| Crystal | Case | Theory | Remark | Result | experimental value |
|---|---|---|---|---|---|
| rhombohedral LAO | - | GGA-PBEsol | doubtful: the cell is unstable against strain in DFT | C11 266.1 GPa; C12 219.1 GPa; C13 97.12 GPa; C33 407.6 GPa; C44 88.48 GPa | C11 337 GPa (Brillouin scattering and ultrasound), C12 151 GPa (Brillouin scattering and ultrasound), C13 93 GPa (Brillouin scattering and ultrasound), C33 411 GPa (Brillouin scattering and ultrasound), C44 121 GPa (Brillouin scattering and ultrasound) |
| ordered Hf0.25Zr0.75S2 | two-dimensional structure | GGA-PBE | - | electron effective mass m* 0.45 mₑ | - |